{"formula": "Au4GaMn", "sg": "Cmmm, orthorhombic", "xc": "DFT-PBEsol", "volume [Å3/atom]": 16.2}
{"formula": "W2CoPt9", "sg": "P4/mmm", "xc": "DFT-PBEsol", "formation enthalpy [eV per atom]": -0.13}
{"formula": "Ga3Ta2", "sg": "P-1, triclinic", "xc": "PET-MAD-S 1.6 (machine-learned potential)", "formation enthalpy [eV per atom]": -0.20}
{"formula": "AgF6GeTl", "sg": "F-43m, cubic", "xc": "HSE06@PBE", "calculated minimum direct band gap [eV]": 5.054}
{"formula": "ScS4", "sg": "P4/mcc", "xc": "DFT-PBEsol", "volume [Å3/atom]": 19.2}
{"formula": "As2Cs4CuHg", "sg": "C2/m, monoclinic", "xc": "WC", "mean density of states in a window of roughly ±0.2 eV centred on EF [states/eV per atom]": 0.532}
{"formula": "LaPS", "sg": "Pnma, orthorhombic", "case": "uniaxial [100] strain of -1.5%", "xc": "DFT-HSE06", "calculated band gap [eV]": 0.77}
{"formula": "Se3Te5VW3", "sg": "P3m1, trigonal", "xc": "BEEF-vdW", "magnetization M [μB per atom]": 0.07}
{"formula": "CdCrSi4O10", "sg": "P4/ncc", "xc": "DFT-PBEsol", "lowest optical phonon frequency at Γ (imaginary shown as negative) [cm^-1]": 13.79}
{"formula": "Au4Sc4Se7Te", "sg": "Pm, monoclinic", "case": "constrained to the Au4In4TeSe7 lattice", "xc": "DFT-PBEsol", "average nearest-neighbor distance [angstrom]": 2.514, "⟨dNN⟩ (Sc site, 4-fold coordination) [angstrom]": 2.648}
{"formula": "Hf4O4Ti3Zr", "sg": "Cm, monoclinic", "case": "ε_biax = -1.6% in the (010) plane", "xc": "DFT-PBEsol", "volume [Å3/atom]": 13.7}
{"formula": "LuHBrI", "sg": "P-3m1", "xc": "optB88-vdW", "stiffness matrix element C33 [GPa]": 44.51, "stiffness matrix element C44 [GPa]": 9.99, "VRH Poisson's ratio": 0.255}
{"formula": "CrB-type BV", "case": "uniaxial [010] strain of -1.5%", "experiment": "unstrained BV (Cmcm): volume 9.43 Å³/atom (diffraction)", "xc": "PET-OMAD-S (machine-learned potential)", "volume [Å3/atom]": 8.8}
{"formula": "La3Fe2O7", "sg": "I4/mmm", "xc": "PBEsol+DMFT", "maximum PM-phase persistent d-shell moment [μ_B]": 4.665, "largest instantaneous d-electron local moment [μ_B]": 4.697}
{"formula": "triclinic CuWO4", "sg": "P-1", "case": "+3% uniaxial strain along [001], other dimensions held", "xc": "DFT-r2SCAN", "mean density of states in a window of roughly ±0.4 eV centred on EF [states/eV per atom]": 0.350, "E_strained − E_unstrained [meV/atom]": 4.211, "uniaxial stress (+ tensile, − compressive) [GPa]": 4.316}
{"formula": "Co3Ga2Mn", "sg": "P-3m1, trigonal", "xc": "DFT-r2SCAN", "mean density of states in a window of roughly ±0.4 eV centred on EF [states/eV per atom]": 0.608, "maximum atom-resolved spin moment [μ_B]": 3.257}
{"formula": "Pd3PtV4", "sg": "Fmm2, orthorhombic", "xc": "MACE-MPA-0 (machine-learned potential)", "incompressibility [GPa]": 170}
{"formula": "C6H2B2Cl2Se4", "sg": "P-1, triclinic", "case": "ε_biax = -1% in the (001) plane", "xc": "HSE06+D3(BJ)", "remark": "doubtful", "harmonic average of the effective mass of holes over crystal directions [m0]": 2.522}
{"formula": "Ti4Rh4Bi3As", "sg": "P-43m", "xc": "DFT-PBEsol", "threshold energy for strong absorption (10 per micrometer) [eV]": 1.541, "reflectivity R(λ = 589 nm) [%]": 63.34, "refractive index n (λ = 589 nm)": 4.990, "extinction coefficient k at 589 nm": 4.310, "extinction coefficient k at 193 nm": 1.668}
{"formula": "EuZn", "sg": "Pnma, orthorhombic", "xc": "DFT-PBEsol", "magnetization M [μB per atom]": 3.63}
{"formula": "BrCl2Cs", "sg": "P6_3/mmc, hexagonal", "case": "ε_biax = +2% in the (0001) plane", "xc": "PBE0", "calculated minimum direct band gap [eV]": 4.720}
{"formula": "Cl3KZr", "sg": "P6_3/mmc, hexagonal", "case": "constrained to the KTiCl3 lattice", "xc": "DFT-r2SCAN", "average nearest-neighbor distance [angstrom]": 2.764, "⟨dNN⟩ (Zr site, 8-fold coordination) [angstrom]": 2.651}
{"formula": "wurtzite MgTe", "sg": "P63mc", "case": "-4.5% uniaxial strain along [11-20], other dimensions held", "experiment": "unstrained MgTe (β, wurtzite, P63mc): band gap 3.49 eV (direct)", "xc": "DFT-HSE06", "calculated band gap [eV]": 3.33}
{"formula": "Co2CuIn4", "sg": "C2/m, monoclinic", "case": "constrained to the Co2CuAl4 lattice", "xc": "HSE12s", "mean density of states in a window of roughly ±0.2 eV centred on EF [states/eV per atom]": 0.198, "DOS spin polarization near EF [%]": -9.13, "maximum atom-resolved spin moment [μ_B]": 1.690}